formula, symmetry, functional, remark, result, experiment
calcite-type VBO3, "R-3c, no. 167", r2SCAN+U, without scattering by spins, lattice thermal conductivity along a at 300 K by the Boltzmann equation in r2SCAN+U 32.60 W/(m K); lattice thermal conductivity along b at 300 K by the Boltzmann equation in r2SCAN+U 32.60 W/(m K); lattice thermal conductivity along c at 300 K by the Boltzmann equation in r2SCAN+U 31.22 W/(m K); lattice thermal conductivity in its best direction at 300 K by the Boltzmann equation in r2SCAN+U 32.60 W/(m K); mean lattice thermal conductivity with one isotope of each element at 300 K by the Boltzmann equation in r2SCAN+U 32.42 W/(m K), -
YMoO3, Pnma, r2SCAN+U, without scattering by spins, lattice thermal conductivity along a at 300 K by the Boltzmann equation in r2SCAN+U 2.25 W/(m K); lattice thermal conductivity along b at 300 K by the Boltzmann equation in r2SCAN+U 2.06 W/(m K); lattice thermal conductivity along c at 300 K by the Boltzmann equation in r2SCAN+U 1.67 W/(m K); lattice thermal conductivity in its best direction at 300 K by the Boltzmann equation in r2SCAN+U 2.25 W/(m K); mean lattice thermal conductivity with one isotope of each element at 300 K by the Boltzmann equation in r2SCAN+U 2.00 W/(m K), -
Sc3MoO6, "R-3, no. 148", r2SCAN+U, without scattering by spins, lattice thermal conductivity along a at 300 K by the Boltzmann equation in r2SCAN+U 12.31 W/(m K); lattice thermal conductivity along b at 300 K by the Boltzmann equation in r2SCAN+U 12.31 W/(m K); lattice thermal conductivity along c at 300 K by the Boltzmann equation in r2SCAN+U 12.92 W/(m K); lattice thermal conductivity in its best direction at 300 K by the Boltzmann equation in r2SCAN+U 12.92 W/(m K); mean lattice thermal conductivity with one isotope of each element at 300 K by the Boltzmann equation in r2SCAN+U 12.67 W/(m K), -
ScCrO4, "Cmm2, no. 35", r2SCAN+U, without scattering by spins, lattice thermal conductivity along a at 300 K by the Boltzmann equation in r2SCAN+U 7.27 W/(m K); lattice thermal conductivity along b at 300 K by the Boltzmann equation in r2SCAN+U 5.21 W/(m K); lattice thermal conductivity along c at 300 K by the Boltzmann equation in r2SCAN+U 5.14 W/(m K); lattice thermal conductivity in its best direction at 300 K by the Boltzmann equation in r2SCAN+U 7.27 W/(m K); mean lattice thermal conductivity with one isotope of each element at 300 K by the Boltzmann equation in r2SCAN+U 5.88 W/(m K), -
Gd3Cu4P4O2, "I4/mmm, no. 139", r2SCAN+U, "without scattering by electrons or spins; metallic, and in good metals electrons carry most of the heat; the lattice part leaves out scattering by electrons, so may be too high", lattice thermal conductivity along a at 300 K by the Boltzmann equation in r2SCAN+U 6.45 W/(m K); lattice thermal conductivity along b at 300 K by the Boltzmann equation in r2SCAN+U 6.45 W/(m K); lattice thermal conductivity along c at 300 K by the Boltzmann equation in r2SCAN+U 1.39 W/(m K); lattice thermal conductivity in its best direction at 300 K by the Boltzmann equation in r2SCAN+U 6.45 W/(m K); mean lattice thermal conductivity with one isotope of each element at 300 K by the Boltzmann equation in r2SCAN+U 4.81 W/(m K), -
Cu4O3, I41/amd, r2SCAN+U, without scattering by spins, lattice thermal conductivity along a at 300 K by the Boltzmann equation in r2SCAN+U 16.98 W/(m K); lattice thermal conductivity along b at 300 K by the Boltzmann equation in r2SCAN+U 16.98 W/(m K); lattice thermal conductivity along c at 300 K by the Boltzmann equation in r2SCAN+U 12.51 W/(m K); lattice thermal conductivity in its best direction at 300 K by the Boltzmann equation in r2SCAN+U 16.98 W/(m K); mean lattice thermal conductivity with one isotope of each element at 300 K by the Boltzmann equation in r2SCAN+U 15.98 W/(m K), -
Ni4(PO4)3, "I-42d, no. 122", r2SCAN+U, "without scattering by electrons or spins; metallic, and in good metals electrons carry most of the heat; the lattice part leaves out scattering by electrons, so may be too high", lattice thermal conductivity along a at 300 K by the Boltzmann equation in r2SCAN+U 7.17 W/(m K); lattice thermal conductivity along b at 300 K by the Boltzmann equation in r2SCAN+U 7.17 W/(m K); lattice thermal conductivity along c at 300 K by the Boltzmann equation in r2SCAN+U 4.56 W/(m K); lattice thermal conductivity in its best direction at 300 K by the Boltzmann equation in r2SCAN+U 7.17 W/(m K); mean lattice thermal conductivity with one isotope of each element at 300 K by the Boltzmann equation in r2SCAN+U 6.34 W/(m K), -
NiVO3, "P-1, no. 2", r2SCAN+U, without scattering by spins, lattice thermal conductivity along a at 300 K by the Boltzmann equation in r2SCAN+U 13.06 W/(m K); lattice thermal conductivity along b at 300 K by the Boltzmann equation in r2SCAN+U 11.68 W/(m K); lattice thermal conductivity along c at 300 K by the Boltzmann equation in r2SCAN+U 11.81 W/(m K); lattice thermal conductivity in its best direction at 300 K by the Boltzmann equation in r2SCAN+U 13.44 W/(m K); mean lattice thermal conductivity with one isotope of each element at 300 K by the Boltzmann equation in r2SCAN+U 12.48 W/(m K), -
SrBiMnFeO6, "R3, no. 146", r2SCAN+U, without scattering by spins, lattice thermal conductivity along a at 300 K by the Boltzmann equation in r2SCAN+U 2.78 W/(m K); lattice thermal conductivity along b at 300 K by the Boltzmann equation in r2SCAN+U 2.78 W/(m K); lattice thermal conductivity along c at 300 K by the Boltzmann equation in r2SCAN+U 2.92 W/(m K); lattice thermal conductivity in its best direction at 300 K by the Boltzmann equation in r2SCAN+U 2.92 W/(m K); mean lattice thermal conductivity with one isotope of each element at 300 K by the Boltzmann equation in r2SCAN+U 2.83 W/(m K), -
MnAl2O4 spinel, -, r2SCAN+U, without scattering by spins, lattice thermal conductivity along a at 300 K by the Boltzmann equation in r2SCAN+U 18.79 W/(m K); lattice thermal conductivity along b at 300 K by the Boltzmann equation in r2SCAN+U 18.79 W/(m K); lattice thermal conductivity along c at 300 K by the Boltzmann equation in r2SCAN+U 18.79 W/(m K); lattice thermal conductivity in its best direction at 300 K by the Boltzmann equation in r2SCAN+U 18.79 W/(m K); mean lattice thermal conductivity with one isotope of each element at 300 K by the Boltzmann equation in r2SCAN+U 18.81 W/(m K), -
Ra4Ag2O7, "P21/c, no. 14", r2SCAN+U, -, lattice thermal conductivity along a at 300 K by the Boltzmann equation in r2SCAN+U 2.01 W/(m K); lattice thermal conductivity along b at 300 K by the Boltzmann equation in r2SCAN+U 1.81 W/(m K); lattice thermal conductivity along c at 300 K by the Boltzmann equation in r2SCAN+U 1.81 W/(m K); lattice thermal conductivity in its best direction at 300 K by the Boltzmann equation in r2SCAN+U 2.04 W/(m K); free path beyond which half of the heat is carried at 300 K by the Boltzmann equation in r2SCAN+U 37.5 nm; mean lattice thermal conductivity with one isotope of each element at 300 K by the Boltzmann equation in r2SCAN+U 1.89 W/(m K), -
NiTeO4, "P21/c, no. 14", r2SCAN+U, without scattering by spins, lattice thermal conductivity along a at 300 K by the Boltzmann equation in r2SCAN+U 15.82 W/(m K); lattice thermal conductivity along b at 300 K by the Boltzmann equation in r2SCAN+U 16.87 W/(m K); lattice thermal conductivity along c at 300 K by the Boltzmann equation in r2SCAN+U 24.28 W/(m K); lattice thermal conductivity in its best direction at 300 K by the Boltzmann equation in r2SCAN+U 25.86 W/(m K); mean lattice thermal conductivity with one isotope of each element at 300 K by the Boltzmann equation in r2SCAN+U 20.03 W/(m K), -
Sr2CuAs2O8, "C2/m, no. 12", r2SCAN+U, without scattering by spins, lattice thermal conductivity along a at 300 K by the Boltzmann equation in r2SCAN+U 5.62 W/(m K); lattice thermal conductivity along b at 300 K by the Boltzmann equation in r2SCAN+U 7.85 W/(m K); lattice thermal conductivity along c at 300 K by the Boltzmann equation in r2SCAN+U 8.32 W/(m K); lattice thermal conductivity in its best direction at 300 K by the Boltzmann equation in r2SCAN+U 8.66 W/(m K); mean lattice thermal conductivity with one isotope of each element at 300 K by the Boltzmann equation in r2SCAN+U 7.39 W/(m K), -
O'3-NaNiO2, C2/m, r2SCAN+U, without scattering by spins, lattice thermal conductivity along a at 300 K by the Boltzmann equation in r2SCAN+U 13.19 W/(m K); lattice thermal conductivity along b at 300 K by the Boltzmann equation in r2SCAN+U 30.25 W/(m K); lattice thermal conductivity along c at 300 K by the Boltzmann equation in r2SCAN+U 8.61 W/(m K); lattice thermal conductivity in its best direction at 300 K by the Boltzmann equation in r2SCAN+U 30.25 W/(m K); mean lattice thermal conductivity with one isotope of each element at 300 K by the Boltzmann equation in r2SCAN+U 17.59 W/(m K), -
3R-CuFeO2, -, r2SCAN+U, without scattering by spins, lattice thermal conductivity along a at 300 K by the Boltzmann equation in r2SCAN+U 17.81 W/(m K); lattice thermal conductivity along b at 300 K by the Boltzmann equation in r2SCAN+U 17.81 W/(m K); lattice thermal conductivity along c at 300 K by the Boltzmann equation in r2SCAN+U 34.85 W/(m K); lattice thermal conductivity in its best direction at 300 K by the Boltzmann equation in r2SCAN+U 34.85 W/(m K); mean lattice thermal conductivity with one isotope of each element at 300 K by the Boltzmann equation in r2SCAN+U 23.88 W/(m K), "thermal conductivity 8.6 W/(m K) (301 K), thermal conductivity 6 W/(m K) (304 K)"
LiAlTiO4, "Imma, no. 74", r2SCAN+U+rVV10, -, lattice thermal conductivity along a at 300 K by the Boltzmann equation in r2SCAN+U 8.36 W/(m K); lattice thermal conductivity along b at 300 K by the Boltzmann equation in r2SCAN+U 13.90 W/(m K); lattice thermal conductivity along c at 300 K by the Boltzmann equation in r2SCAN+U 7.58 W/(m K); share of the heat-carrying phonons' scattering that is by four-phonon collisions at 300 K by the Boltzmann equation in r2SCAN+U 13.3 %; free path beyond which half of the heat is carried at 300 K by the Boltzmann equation in r2SCAN+U 14.9 nm; mean lattice thermal conductivity with one isotope of each element at 300 K by the Boltzmann equation in r2SCAN+U 10.04 W/(m K), -